Calculations on orthorhombic Co₄Fe₃Pt (space group Cmmm, No. 65) (-2.4% uniaxial strain parallel to [001]) with PBEsol yield a net spin moment of 1.87 μ_B/atom.
With LDA, we obtain for orthorhombic MnMo (space group Cmmm, No. 65) (+1% uniaxial strain parallel to [100]) a net spin moment of 0.57 μ_B/atom.
With r²SCAN+D3(BJ), we obtain for tetragonal O₇RuSr₃Zr (space group I4mm, No. 107) a net spin moment of 0.18 μ_B/atom.
Calculations on trigonal Cr₂CuF₁₂Li₃ (space group P-3, No. 147) with r²SCAN yield a net spin moment of 0.22 μ_B/atom.
With r²SCAN+rVV10, we obtain for monoclinic nickel thiophosphate (space group C2/m, No. 12) ((001) biaxial strain, ε = +0.5%) a net spin moment of 0.00 μ_B/atom.
Calculations on tetragonal FeMnPdPt (space group P4mm, No. 99) with PBE (remark: not the ground state) yield a net spin moment of 1.95 μ_B/atom.
Calculations on tetragonal Fe₂MnPd₉ (space group P4/mmm, No. 123) (cell parameters taken from MnFe₂Ni₉) with PBE yield a net spin moment of 1.01 μ_B/atom.
Calculations on Ba2MnMoO6 (space group Fm-3m) (at 4 GPa) with HSE06 yield a net spin moment of 0.50 μ_B/atom.
As measured, unstrained MnBi (P63/mmc) has a saturation moment per atom of 2.05 μB (5 K, SQUID magnetometry). Calculations on hexagonal manganese bismuth (space group P6₃/mmc, No. 194) ((0001) biaxial strain, ε = +2.4%) with PBEsol yield a net spin moment of 1.69 μ_B/atom.
With MS2, we obtain for monoclinic CoFe₉PdPt (space group Pm, No. 6) a net spin moment of 2.28 μ_B/atom.
Calculations on O'3-sodium manganese dioxide with PBEsol (remark: not the ground state) yield a net spin moment of 1.00 μ_B/atom.
With LDA, we obtain for a sheet of Ge2MoCrTe6 (-2% biaxial strain in its plane) a net spin moment of 0.55 μ_B/atom.